{"formula": "CoFe(112̄0) slab", "sg": "#187", "case": "4.8 Å film", "xc": "PBEsol", "surface energy σ [J/m2]": 2.69}
{"formula": "LaPt₃Si", "sg": "#25", "xc": "r²SCAN", "lattice parameter along the a axis [Å]": 4.136, "lattice constant b [Å]": 4.145, "cell length c [Å]": 5.465}
{"formula": "WMo₃O₁₂", "sg": "#8", "case": "sheet, 1 layer", "xc": "HSE06@PBE", "remark": "doubtful", "electron affinity (EA) [eV]": 6.93}
{"formula": "FeSb2", "sg": "Pnnm", "case": "(001) surface, 6.2 Å film", "xc": "PET-OMAD-S (machine-learned potential)", "surface energy σ [J/m2]": 1.15}
{"formula": "HgZnSeTe(112̄0) slab", "sg": "#156", "case": "12.9 Å film", "xc": "HSE03", "ionization potential (IP) [eV]": 5.70}
{"formula": "inverse perovskite Sc₃InN", "xc": "PET-OMAD-S (machine-learned potential)", "volume [A^3/atom]": 17.2, "experiment": "volume = 17.60 Å³/atom (diffraction)"}
{"formula": "1T-platinum ditelluride(101̄0) slab", "case": "14.0 Å film", "xc": "PBE", "mean nearest-neighbor separation [Å]": 2.683, "film thickness (nucleus to nucleus) [Å]": 12.71, "minimum nearest-neighbour distance [Å]": 2.662}
{"formula": "Al₃In", "sg": "#139", "xc": "PBEsol", "density of states within about 0.4 eV of the Fermi energy [states/eV per atom]": 0.424, "maximum phonon frequency at Γ (simulation cell) [cm⁻¹]": 240.1, "directionally averaged bare plasma frequency [eV]": 12.23, "intraband plasma energy for polarisation parallel to the basal plane [eV]": 12.08, "c-axis Drude plasma frequency [eV]": 12.53, "orientation-averaged ρλ product [10⁻¹⁶ Ω m²]": 5.257}
{"formula": "β-Ge3N4", "sg": "P63/m", "xc": "LDA", "calculated minimum direct energy gap [eV]": 1.703}
{"formula": "Ge2SbGaTe4Se", "sg": "P3m1", "xc": "rVV10", "lattice parameter along the a axis [Å]": 4.218, "cell length c [Å]": 16.87}
{"formula": "KHgSb(112̄0) slab", "sg": "#194", "case": "9.6 Å film", "xc": "HSE06", "calculated minimum direct energy gap [eV]": 1.415}
{"formula": "NaCuO", "sg": "I4/mmm", "case": "neutral Cu vacancy, 36-atom cell, from the pure elements", "xc": "MACE-MPA-0 (machine-learned potential)", "defect formation enthalpy ΔH_f [eV]": 0.69}